Task: estimate the HSE06@PBE result for Y2TaNbO8 (space group C2, No. 5) (uniaxially strained by -3% along [010]).
Answer: computed smallest direct gap 5.874 eV

Q: What does PBEsol give for HfVO4 (space group I-4m2, No. 119) (F222 before optimization)?
A: The magnetic moment is 0.2 μB/atom.

Task: estimate the PBEsol result for GaAl2 (space group P-3m1, No. 164) (biaxially strained by -2.4% in the (0001) plane) (remark: doubtful: the k-mesh, or the interpolation on it, may be too coarse).
Answer: mean in-plane stress, positive in tension -2.344 GPa

Q: What does PET-OMAD-S (machine-learned potential) give for Si2CGe (space group P3m1, No. 156) (biaxially strained by -2% in the (10-10) plane)?
A: The energy relative to the unstrained cell is 9.006 meV/atom and the mean in-plane stress, positive in tension is -4.692 GPa.

Q: What does PBE give for BaScInSi2 (space group Cmmm, No. 65) (biaxially strained by -1.2% in the (001) plane)?
A: The volume is 25 Å³/atom.

Task: estimate the PBEsol result for a sheet of WSSe (remark: doubtful).
Answer: ionization potential 5.1 eV

Task: estimate the PBEsol result for β-GaN.
Answer: static dielectric constant 11
Experimentally, it has a static permittivity of 9.4 (zincblende, 300 K).

Q: What does SevenNet-l3i5 (machine-learned potential) give for WMoC (space group I-4m2, No. 119)?
A: The elastic constant C44 is 63.18 GPa.

Q: What does PBEsol give for Cu2GaBSe4 (space group I-4, No. 82)?
A: The volume is 19 Å³/atom.

Q: What does LDA give for Ga7P6As (space group Imm2, No. 44) (uniaxially strained by -2% along [100])?
A: The electron effective mass is 0.18 m_e.

Q: What does WC give for BaMnSb2 (space group I4/mmm, No. 139)?
A: The volume is 29 Å³/atom.
When it is measured, the volume is 31.22 Å³/atom (diffraction).

Task: estimate the PBE result for Sc5NiSb9 (space group P4/n, No. 85).
Answer: magnetic moment 0.0 μB/atom

Q: What does SevenNet-l3i5 (machine-learned potential) give for Pb2MgS2Se (space group P-3m1, No. 164) (biaxially strained by +1% in the (0001) plane)?
A: The energy relative to the unstrained cell is 1.265 meV/atom and the mean in-plane stress, positive in tension is 0.806 GPa.

Q: What does PBE give for RuCo2Si6 (space group P-3m1, No. 164) (uniaxially strained by +3% along [0001])?
A: The density of states within about 0.2 eV of the Fermi level is 0.329 states/eV per atom.

Task: estimate the PBE result for TiCoAg2Al2 (space group Amm2, No. 38).
Answer: volume 15 Å³/atom

Q: What does PBEsol give for Zr4Nb2C3N3 (space group P3m1, No. 156)?
A: The volume is 12 Å³/atom.